{"formula": "GaAl₃N₄", "sg": "Cm, no. 8", "xc": "PBE", "volumetric mass density [g/cm³]": 3.931, "mean distance to the closest neighbouring atom [Å]": 1.909, "a [Å]": 11.53, "b lattice parameter [Å]": 3.150, "c [Å]": 5.453, "β angle of the conventional unit cell [°]": 118.2}
{"formula": "CaAlGe", "sg": "P6̄m2, no. 187", "xc": "PBEsol", "volumetric mass density [g/cm³]": 3.479, "mean distance to the closest neighbouring atom [Å]": 2.712, "a [Å]": 4.226, "c [Å]": 4.311, "average distance from the Ca site to its 12 nearest neighbors [Å]": 3.256}
{"formula": "CrCoCl₆", "sg": "R3, no. 146", "xc": "rev-vdW-DF2", "volumetric mass density [g/cm³]": 3.233, "mean distance to the closest neighbouring atom [Å]": 2.262, "a [Å]": 5.829, "c [Å]": 16.95, "average distance from the Co site to its 6 nearest neighbors [Å]": 2.252}
{"formula": "Ti₂SeTe₃", "sg": "P3m1, no. 156", "xc": "PBE+D3(BJ)", "volumetric mass density [g/cm³]": 6.209, "mean distance to the closest neighbouring atom [Å]": 2.698, "a [Å]": 3.622, "c [Å]": 13.12, "average distance from the Ti site to its 6 nearest neighbors [Å]": 2.719}
{"formula": "TaNbSe₂Te₂", "sg": "P3m1, no. 156", "xc": "r2SCAN+D3(BJ)", "volumetric mass density [g/cm³]": 7.688, "mean distance to the closest neighbouring atom [Å]": 2.661, "a [Å]": 3.571, "c [Å]": 13.44, "average distance from the Nb site to its 6 nearest neighbors [Å]": 2.697}
{"formula": "LuOI", "sg": "P4/nmm", "xc": "PBE+D3(BJ)", "volumetric mass density [g/cm³]": 7.963, "mean distance to the closest neighbouring atom [Å]": 2.556, "a [Å]": 3.825, "c [Å]": 9.060, "average distance from the Lu site to its 4 nearest neighbors [Å]": 2.184, "measured": "a = 3.858, c = 9.189 Å (293 K, diffraction)"}
{"formula": "PbGe", "sg": "P63mc", "xc": "r2SCAN", "volumetric mass density [g/cm³]": 7.307, "mean distance to the closest neighbouring atom [Å]": 2.739, "a [Å]": 4.468, "c [Å]": 7.355, "average distance from the Pb site to its 4 nearest neighbors [Å]": 2.744}
{"formula": "Ga₃AlAs₄", "sg": "P4̄m2, no. 115", "xc": "PBEsol", "remark": "doubtful", "volumetric mass density [g/cm³]": 4.885}
{"formula": "WO₂", "sg": "P6₃/mmc, no. 194", "xc": "rVV10", "volumetric mass density [g/cm³]": 10.17, "mean distance to the closest neighbouring atom [Å]": 2.066, "a [Å]": 2.859, "c [Å]": 9.961, "average distance from the O site to its 3 nearest neighbors [Å]": 2.066, "measured": "WO2 (P21/c): density 10.8 g/cm³"}
{"formula": "matlockite-type SrFCl", "sg": "P4/nmm", "xc": "PBE", "volumetric mass density [g/cm³]": 3.844, "mean distance to the closest neighbouring atom [Å]": 2.722, "a [Å]": 4.171, "c [Å]": 7.056, "average distance from the Sr site to its 4 nearest neighbors [Å]": 2.521, "measured": "a = 4.126 Å (PbFCl type)"}
{"formula": "In₄PbTe₃", "sg": "I4/mcm, no. 140", "xc": "r2SCAN", "volumetric mass density [g/cm³]": 6.940, "mean distance to the closest neighbouring atom [Å]": 3.187, "a [Å]": 8.824, "c [Å]": 12.90, "average distance from the In site to its 9 nearest neighbors [Å]": 3.453}
{"formula": "CsLiI₂", "sg": "P3̄m1, no. 164", "xc": "PBE", "volumetric mass density [g/cm³]": 3.969, "mean distance to the closest neighbouring atom [Å]": 3.325, "a [Å]": 4.700, "c [Å]": 8.609, "average distance from the Li site to its 6 nearest neighbors [Å]": 3.162}
{"formula": "rocksalt NaF", "sg": "Fm3̄m, no. 225", "case": "ε_[110] = -1%, uniaxial", "xc": "PBE", "volumetric mass density [g/cm³]": 2.709, "mean distance to the closest neighbouring atom [Å]": 2.340, "minimum first-shell coordination distance d_min of Na [Å]": 2.340, "longest Na bond length in the first coordination shell [Å]": 2.351, "average transverse strain [%]": 0.242, "measured": "unstrained NaF (villiaumite, cubic, Fm-3m): density 2.79 g/cm³"}
{"formula": "GePbCSn", "sg": "Pmm2, no. 25", "xc": "PBEsol", "volumetric mass density [g/cm³]": 7.391, "mean distance to the closest neighbouring atom [Å]": 2.349, "a [Å]": 3.573, "b lattice parameter [Å]": 4.244, "c [Å]": 6.083, "average distance from the Pb site to its 2 nearest neighbors [Å]": 2.390}
{"formula": "Rb₂NaBiCl₆", "sg": "P4/mmm, no. 123", "xc": "PBE", "volumetric mass density [g/cm³]": 2.996, "mean distance to the closest neighbouring atom [Å]": 2.850, "a [Å]": 5.468, "c [Å]": 11.41, "average distance from the Na site to its 6 nearest neighbors [Å]": 2.834}
{"formula": "PbZnSe2", "sg": "R-3m", "xc": "PBEsol", "volumetric mass density [g/cm³]": 7.786, "mean distance to the closest neighbouring atom [Å]": 2.767, "a [Å]": 3.986, "c [Å]": 20.02, "average distance from the Se site to its 6 nearest neighbors [Å]": 2.852}
{"formula": "HfWO₅", "sg": "Pm, no. 6", "xc": "PBEsol", "volumetric mass density [g/cm³]": 7.711, "mean distance to the closest neighbouring atom [Å]": 1.895, "a [Å]": 3.875, "b lattice parameter [Å]": 3.795, "c [Å]": 6.557, "β angle of the conventional unit cell [°]": 98.99}
{"formula": "Sc₂InGaSe₆", "sg": "R3, no. 146", "xc": "PBE", "volumetric mass density [g/cm³]": 5.046, "mean distance to the closest neighbouring atom [Å]": 2.660, "a [Å]": 6.816, "c [Å]": 18.36, "average distance from the Se site to its 4 nearest neighbors [Å]": 2.723}
{"formula": "Be₃NF₃", "sg": "Pm3̄m, no. 221", "xc": "PBEsol", "volumetric mass density [g/cm³]": 3.354, "mean distance to the closest neighbouring atom [Å]": 1.824, "a [Å]": 3.648, "average distance from the Be site to its 6 nearest neighbors [Å]": 1.824}
{"formula": "YGa2AlN4", "sg": "Cm", "xc": "PBE", "volumetric mass density [g/cm³]": 4.948, "mean distance to the closest neighbouring atom [Å]": 1.971, "a [Å]": 12.13, "b lattice parameter [Å]": 3.345, "c [Å]": 5.784, "β angle of the conventional unit cell [°]": 117.1}
{"formula": "CrN", "sg": "P6̄m2, no. 187", "xc": "PBE", "volumetric mass density [g/cm³]": 6.784, "mean distance to the closest neighbouring atom [Å]": 2.020, "a [Å]": 2.681, "c [Å]": 2.596, "average distance from the Cr site to its 6 nearest neighbors [Å]": 2.020, "measured": "CrN (fcc, Fm-3m): density 6.12 g/cm³"}
{"formula": "FePb₂TaO₆", "sg": "Fm3̄m, no. 225", "case": "ε_[001] = -1%, uniaxial", "xc": "PBE", "remark": "not the ground state", "volumetric mass density [g/cm³]": 9.834, "mean distance to the closest neighbouring atom [Å]": 2.143, "minimum first-shell coordination distance d_min of O [Å]": 1.972, "longest O bond length in the first coordination shell [Å]": 2.022, "average transverse strain [%]": -1.642}
{"formula": "Zn₂SeTe", "sg": "R3̄m, no. 166", "xc": "LDA", "volumetric mass density [g/cm³]": 7.110, "mean distance to the closest neighbouring atom [Å]": 2.665, "a [Å]": 3.782, "c [Å]": 19.08, "average distance from the Zn site to its 6 nearest neighbors [Å]": 2.703}
{"formula": "InNbO4", "sg": "P-4m2", "xc": "PBEsol", "volumetric mass density [g/cm³]": 6.742, "mean distance to the closest neighbouring atom [Å]": 2.019, "a [Å]": 3.504, "c [Å]": 5.449, "average distance from the In site to its 4 nearest neighbors [Å]": 2.087}